Calculated properties

At the GW (G₀W₀@PBEsol) level, ordered Hg₀.₂₅Zn₀.₇₅S (P3m1, trigonal) shows a calculated band gap of 1.40 eV. According to r2SCAN, diamond cubic Si (Fd-3m) has a calculated band gap of 0.77 eV. As measured, it has a band gap of 1.1 eV (bulk). At the GW (G₀W₀@PBE) level, HfGeO4 (P-4m2) (on the lattice of HfTiO4) shows a calculated band gap of 1.78 eV. According to PBEsol, ordered Sn₀.₅Ge₀.₅S₂ (I-4, tetragonal) (+2.4% uniaxial strain along [100]) has a calculated band gap of 2.03 eV. According to optB88-vdW, ScZrRu₃Ni₃ (P-4m2, tetragonal) (+1.6% uniaxial strain along [110], other dimensions held) has a calculated band gap of 0.00 eV. At the PBE level, Ag₆O₂ClBr (P4/mmm, tetragonal) shows a calculated band gap of 0.00 eV. At the HSE06@PBE level, Cs₃BiSbBr₉ (P3m1, trigonal) (+1.12% shear strain between [11-20] and [1-100]) shows a calculated band gap of 2.75 eV. At the PBE0 level, aluminum tantalate (P-4m2, tetragonal) shows a calculated band gap of 5.31 eV. At the PBEsol level, TiNb₂CN₂ (P3m1, trigonal) (on the lattice of HfNb2CN2) shows a calculated band gap of 0.00 eV. According to HSE06@PBE, an isolated sheet of HfSnS₄ has a calculated band gap of 1.22 eV. At the GW (G₀W₀@PBEsol) level, cubic lithium antimonide shows a calculated band gap of 1.33 eV. Measurements on it find a band gap of 1.25 eV (β). According to r2SCAN, ThIr₂Si₂ (P4/nmm, tetragonal) has a calculated band gap of 0.00 eV. In experiments on it, the band gap is 0 eV (a metal, no gap). According to HSE06@PBE, K2HgO2 (I4/mmm) has a calculated band gap of 3.57 eV. According to optB86b-vdW, Mo₃ReS₆Se₂ (P3m1, trigonal) has a calculated band gap of 0.00 eV. At the LDA level, NdZnSbO (P4/nmm, tetragonal) (-1.5% biaxial strain in the (001) plane) shows a calculated band gap of 0.00 eV. At the HSE06@PBE level, AlGaAsP (Pmm2, orthorhombic) shows a calculated band gap of 2.13 eV. At the optB88-vdW level, In₂Ga₂P₃As (R3m, rhombohedral) (+3% uniaxial strain along [0001], other dimensions held) shows a calculated band gap of 0.00 eV. At the HSE06 level, Ni2SbBr (P-6m2) (at 10 GPa) shows a calculated band gap of 0.00 eV. At the rev-vdW-DF2 level, BaAl2ZrO6 (R32) shows a calculated band gap of 3.05 eV. According to HSE06, a sheet of WMoO6 has a calculated band gap of 2.46 eV. According to PW91, an isolated sheet of platinum disulfide (on the lattice of PtSe2) has a calculated band gap of 1.42 eV. At the PBEsol level, BaInP (I41md) (at 4.5 GPa) shows a calculated band gap of 0.00 eV. According to LDA (VWN), Zr₂Ti₂NbN₅ (C2/m, monoclinic) has a calculated band gap of 0.00 eV. At the WC level, rutile titanium dioxide (P4₂/mnm, tetragonal) shows a calculated band gap of 1.84 eV. Experiment gives TiO2 (P42/mnm) a band gap of 3.0 eV (rutile). At the PBEsol level, CsCl-type sodium chloride shows a calculated band gap of 3.84 eV. When NaCl (phase not stated) is measured, the band gap is 9.0 eV (84 K). At the r2SCAN level, B2 AlCo shows a calculated band gap of 0.00 eV. Experimentally, it has a band gap of 0 eV (metallic, no gap). At the BLYP level, GeOHCl (Pmm2, orthorhombic) shows a calculated band gap of 1.73 eV. At the vdW-DF-cx level, C15 TaV₂ (Fd-3m, cubic) shows a calculated band gap of 0.00 eV. When it is measured, the band gap is 0 eV (C-15, a metal, no gap). At the r2SCAN+rVV10 level, Fe₂PtPd (Pmmm, orthorhombic) shows a calculated band gap of 0.00 eV. According to LDA, Mg3SeTe2 (P3m1) (+1% biaxial strain in the (0001) plane) has a calculated band gap of 1.65 eV. According to PBE, Zr₂CSn MAX phase (P6₃/mmc, hexagonal) (-0.75% biaxial strain in the (0001) plane) has a calculated band gap of 0.00 eV. At the PBE0@PBE level, an isolated sheet of LuTlAsCl shows a calculated band gap of 3.25 eV.